formula  space group  case  functional  computed E_g (direct) [eV]  expt.
tetragonal Ca4AsSeSCl  I-4m2  +0.5% uniaxial strain along [100]  B3LYP  2.669  -
A-type Y2O3  P-3m1  -  sX-LDA  5.696  Y2O3 (cubic, Ia-3): band gap = 5.6 eV
rhombohedral AlB4P3As2  R3m  at 6 GPa  HSE12  2.607  -
PbV2O6  C2/m  -  evGW0@r²SCAN  4.295  PbV2O6 (Pnma): band gap = 2.6 eV